DFT results

## MoW2NbS8 (Pmm2), (010)-plane biaxial strain: +1%
GFN1-xTB (tight binding) results
density of states within about 0.4 eV of the Fermi level: 0.334 states/eV per atom
energy relative to the unstrained cell: 2.246 meV/atom
mean in-plane stress, positive in tension: 1.901 GPa

## La2GeBr2 (R-3m)
rev-vdW-DF2 results
lowest optical phonon at the zone centre (negative if imaginary): 65.79 cm⁻¹

## HfTiO4 (P-4m2)
PBE results
lattice constant a: 3.501 Å
lattice constant c: 5.234 Å
density: 7.515 g/cm³
mean distance to the nearest neighbour: 1.985 Å
shortest distance from Ti to another atom: 1.961 Å
measured: HfTiO4 (Pbcn): density = 7.21 g/cm³

## iron(II) sulphate (Pnma)
B3LYP results
calculated band gap: 3.8 eV

## Zr2Hf2S3Se5 (P3m1), (0001)-plane biaxial strain: +3%
PBE results
calculated band gap: 0.5 eV

## AlAuSTe (R3m)
PBE+D3(BJ) results
formation energy: -0.3 eV per atom

## Ta3WN4 (P2/m)
PET-OMat-S (machine-learned potential) results
volume: 11 Å³ per atom

## mercury monoxide (P3_221), -0.75% [1-100] uniaxial strain
PBE+D3(BJ) results
remark: without LO-TO splitting
highest zone-center phonon: 552 cm⁻¹

## NiCoMn (I4mm)
MACE-MPA-0 (machine-learned potential) results
bulk modulus: 107 GPa

## PtSe (Fm-3m)
WC results
volume: 18 Å³ per atom

## Zn2Cd3O5 (R-3m), in the unit cell of Mg3Zn2O5
r2SCAN results
calculated smallest direct gap: 1.153 eV
measured: Cd0.6Zn0.4O (alloy, Fm-3m): smallest direct gap = 2.7 eV (film)

## AlGaP2 (P3m1)
PBEsol results
remark: without LO-TO splitting
highest zone-center phonon: 438 cm⁻¹

## orthorhombic tridymite (silicon(IV) oxide) (C222_1)
GLLB-SC results
electron effective mass: 0.59 electron masses
measured: SiO2 (amorphous): electron mass = 0.5 m_e (film, tunnelling effective mass, thermally grown thin oxide, Fowler-Nordheim tunnelling)

## V2LiO5 (Pmn2_1)
PBE+U results
volume: 13 Å³ per atom
measured: V2LiO5 (Cmcm): volume = 12.53 Å³/atom (diffraction)

## disilver selenide (Cmce)
r2SCAN results
density of states within about 0.2 eV of the Fermi level: 0.035 states/eV per atom

## WNbMo2 (C2/m), on the lattice of TaNbMo2
LDA results
density of states within about 0.2 eV of the Fermi level: 0.460 states/eV per atom
mean Fermi velocity: 7.277 10⁵ m/s

## Bi2TiAlO6 (P4/mmm)
SevenNet-l3i5 (machine-learned potential) results
shear modulus (Hill average): 61.50 GPa
Young's modulus (Hill average): 165.8 GPa
elastic constant C11: 278.2 GPa
elastic constant C12: 134.3 GPa
elastic constant C13: 135.2 GPa
elastic constant C33: 272.2 GPa

## Cr2Se3 (R-3)
WC results
magnetic moment: 0.0 μB per atom

## Zn3CdS4 (P3m1), (0001)-plane biaxial strain: +3%
PBE0@PBE results
calculated smallest direct gap: 3.304 eV
measured: Cd0.25Zn0.75S (alloy, P63mc): band gap = 3.2 eV (film, optical absorption)

## Ga2AsSb (P-4m2), in the unit cell of In2AsSb
rSCAN results
calculated band gap: 0.0 eV
measured: unstrained GaAs0.5Sb0.5 (alloy, F-43m): band gap = 0.81 eV

## Mn5Pt2Pd3 (P2/m), +3.6% biaxial strain in the (010) plane
PBE results
magnetic moment: 2.2 μB per atom

## ScTi3N4 (Pm-3m)
PBEsol results
density of states within about 0.2 eV of the Fermi level: 0.393 states/eV per atom
shear modulus (Hill average): 183.8 GPa
Young's modulus (Hill average): 451.1 GPa
elastic constant C11: 554.3 GPa
elastic constant C12: 135.7 GPa
elastic constant C44: 168.6 GPa

## Si3P4 (P63/m)
PBE+D3 results
calculated band gap: 0.0 eV

## HfTa2NbC4 (R3m)
LDA results
density of states within about 0.2 eV of the Fermi level: 0.287 states/eV per atom

## InCa3 (Fm-3m)
r2SCAN results
lattice constant a: 8.050 Å
density: 2.993 g/cm³
mean distance to the nearest neighbour: 3.486 Å
shortest distance from Ca to its first shell of neighbours: 3.486 Å
longest distance from Ca to its first shell of neighbours: 3.486 Å
measured: a = 7.86 Å (Fe3Al type (D0_3))

## Mo2HfCN2 (P3m1)
PET-OMat-S (machine-learned potential) results
shear modulus (Hill average): 86.52 GPa
Young's modulus (Hill average): 235.3 GPa
elastic constant C11: 455.2 GPa
elastic constant C12: 178.4 GPa
elastic constant C13: 216.3 GPa
elastic constant C33: 381.4 GPa

## rhombohedral yttrium oxide fluoride (R-3m), (0001)-plane biaxial strain: +2.4%
HSE06@PBE results
calculated band gap: 6.7 eV
measured: unstrained YOF (R-3m): band gap = 7.2 eV (powder)

## zinc telluride (P6_422)
LDA results
shear modulus (Hill average): 31.62 GPa
Young's modulus (Hill average): 80.80 GPa
energy relative to the zinc blende structure: 139.9 meV/atom
Poisson's ratio (Hill average): 0.278
longitudinal speed of sound in a polycrystal: 3.978 km/s
measured: ZnTe (F-43m): shear modulus = 23 GPa (polycrystal, 298 K), Young's modulus = 61.1 GPa, Poisson's ratio = 0.31, longitudinal speed of sound = 3.8 km/s (298 K)

## Pt6FeMn (P4/mmm)
LAK results
density of states within about 0.2 eV of the Fermi level: 0.423 states/eV per atom
spin polarisation near the Fermi level: 4.31 %
largest spin moment on one atom: 4.095 μB

## Be3Na2S4 (P-6m2), (0001)-plane biaxial strain: +1.2%
PBE results
electron effective mass: 0.60 electron masses

## HgSi4 (Ccce), in the unit cell of CuSi4
PBEsol results
mean distance to the nearest neighbour: 2.302 Å
mean distance from the Hg site to its 8 nearest neighbours: 2.561 Å

## Sn4S7Te (R3m)
MACE-MPA-0 (machine-learned potential) results
formation energy: -0.3 eV per atom